Simulation summary

Measurements on HgTe (F-43m) find a volume of 33.70 Å³/atom (diffraction). With r²SCAN+D4, we obtain for coloradoite (mercury telluride) a volume of 35.1 Å³/atom.